Simulation summary

| compound | symmetry | case | experimental value | functional | volume [Å³/atom] |
|---|---|---|---|---|---|
| PtPd₃P | No. 12 | +2% isotropic strain within the (001) plane | - | mBEEF | 15.1 |
| C₂₈H₂₂O₂S₄ | No. 14 | under an applied pressure of 2 GPa | C28H22O2S4 (P21/c) at ambient pressure: volume 10.96 Å³/atom (173 K, diffraction) | r2SCAN+D3(BJ) | 9.4 |
| CdCuAs | No. 109 | - | - | r2SCAN | 19.1 |
| BaPbTa₂O₆ | No. 123 | +2% isotropic strain within the (001) plane | - | MACE-MPA-0 (machine-learned potential) | 14.3 |
| CsBiSSe | No. 160 | +1.6% isotropic strain within the (0001) plane | - | PET-OMat-S (machine-learned potential) | 33.8 |
| In2Al3N5 | C2/m | - | - | PBEsol | 10.1 |
| TlCu₂InCl₆ | No. 148 | -1.5% [112̄0] uniaxial strain | - | r2SCAN | 27.6 |
| C₆N₄ | No. 215 | - | - | HSE06+D3(BJ) | 6.3 |
| Hf₂RhAu₃ | No. 99 | - | - | optB86b-vdW | 17.7 |
| CoAl₂SeO₈ | No. 65 | - | - | PBEsol | 9.0 |
| NaZn4As3 | P4/mmm | - | NaZn4As3 (R-3m): volume 20.61 Å³/atom (200 K, diffraction) | MACE-MPA-0 (machine-learned potential) | 21.8 |
| Ba₂SnI₆ | No. 166 | - | - | rev-vdW-DF2 | 47.4 |
| CdZn₂SeTe₂ | No. 156 | -0.75% [112̄0] uniaxial strain | - | WC | 27.7 |
| Ge4SSeTe2 | R3m | R3m order with 30% unlike pairs | - | PET-MAD-S 1.6 (machine-learned potential) | 25.2 |
| Li₂MgSnTe₄ | No. 82 | - | - | HSE06 | 32.9 |
| Re₁₃Fe₃ | No. 38 | - | - | PBEsol | 13.9 |
| PdPt₅ | No. 12 | -0.75% [010] uniaxial strain | - | PBEsol | 14.9 |
| Pb₄AsSbBr₂ | No. 10 | - | - | SCAN | 31.8 |
| KBrF6 | R-3m | - | - | PBEsol | 16.5 |
| La₅RuSe₄ | No. 87 | - | - | r2SCAN | 28.8 |
| Ba₂TiSnO₆ | No. 123 | P4/mmm chemical order, 33% hetero-pairs | - | SCAN+rVV10 | 13.3 |
| NaBaPbNbO₆ | No. 216 | - | - | TPSS | 14.5 |
| Bi2Te3-type In₂Te₃ | - | under an applied pressure of 2 GPa | In2Te3 (F-43m) at ambient pressure: volume 35.18 Å³/atom (diffraction) | LDA | 28.1 |
| Ba2Bi2O5 | P21/c | +1.5% uniaxial strain along [010] | - | PBEsol | 18.4 |